{"formula": "CrIr3", "sg": "Pm-3m", "case": "applied [110]–[001] shear of +2.25%", "xc": "OFR2", "density of states within about 0.2 eV of the Fermi energy [states/eV per atom]": 0.706, "⟨vF⟩ [10⁵ m/s]": 5.774, "DOS spin polarization near EF [%]": 40.24, "largest local spin magnetic moment μ_spin [μ_B]": 1.926, "elastic strain energy [meV per atom]": 6.016, "shearing stress [GPa]": 6.268}
{"formula": "LuGa2Al2", "sg": "I4/mmm", "xc": "HSEsol", "density of states within about 0.2 eV of the Fermi energy [states/eV per atom]": 0.290}
{"formula": "ZrNbSe4", "sg": "P2/m", "xc": "v2-sregTM", "density of states within about 0.2 eV of the Fermi energy [states/eV per atom]": 0.443}
{"formula": "Mn2O3 (dimanganese trioxide)", "sg": "R-3", "xc": "r2SCAN", "density of states within about 0.2 eV of the Fermi energy [states/eV per atom]": 0.752, "largest local spin magnetic moment μ_spin [μ_B]": 3.109, "lab value": "Mn2O3 (Pbca): ordered moment = 3.5 μB (for Mn, 2 K, neutron powder diffraction)"}
{"formula": "Sc4CoCu3", "sg": "P4/mmm", "case": "-1.2% isotropic strain within the (001) plane", "xc": "PBEsol", "density of states within about 0.2 eV of the Fermi energy [states/eV per atom]": 0.740, "DOS spin polarization near EF [%]": -1.40, "magneto-crystalline anisotropy energy per atom (positive values indicate an easy axis) [meV per atom]": 0.001, "magnetocrystalline anisotropy constant K (K > 0 for an easy axis) [MJ/m³]": 0.014, "orbital magnetic moment of the most magnetic element [μ_B]": 0.028, "mean in-plane normal stress in the tension-positive convention [GPa]": -1.470}
{"formula": "TaNbNiAl", "sg": "F-43m", "case": "on the lattice of TaMoNiAl", "xc": "PBEsol", "density of states within about 0.2 eV of the Fermi energy [states/eV per atom]": 1.349, "⟨vF⟩ [10⁵ m/s]": 2.298, "polycrystalline shear modulus in the Voigt-Reuss-Hill approximation [GPa]": 34.14, "Young's modulus (Voigt–Reuss–Hill average) [GPa]": 97.00, "second-order elastic constant C11 [GPa]": 240.7, "second-order elastic constant C12 [GPa]": 184.7}
{"formula": "Ir3Si", "sg": "Fm-3m", "xc": "LDA", "density of states within about 0.2 eV of the Fermi energy [states/eV per atom]": 1.586, "⟨vF⟩ [10⁵ m/s]": 2.132}
{"formula": "TiPt2Se3Te3", "sg": "P3m1", "case": "lattice parameters set to HfPt2Se3Te3 values", "xc": "optB88-vdW", "density of states within about 0.2 eV of the Fermi energy [states/eV per atom]": 0.336}
{"formula": "Zr2HfCu3", "sg": "P4/mmm", "xc": "LDA", "density of states within about 0.2 eV of the Fermi energy [states/eV per atom]": 1.350}
{"formula": "AlAuB4", "sg": "P6/mmm", "case": "at 12 GPa", "xc": "MS2", "density of states within about 0.2 eV of the Fermi energy [states/eV per atom]": 0.114}
{"formula": "VPd6In", "sg": "P4/mmm", "xc": "PBEsol+SOC", "density of states within about 0.2 eV of the Fermi energy [states/eV per atom]": 0.591, "largest local spin magnetic moment μ_spin [μ_B]": 0.500, "maximum absolute m_orb over all atomic sites [μ_B]": 0.008}
{"formula": "Ta4Pt3", "sg": "P6/mmm", "xc": "PBEsol", "density of states within about 0.2 eV of the Fermi energy [states/eV per atom]": 0.583}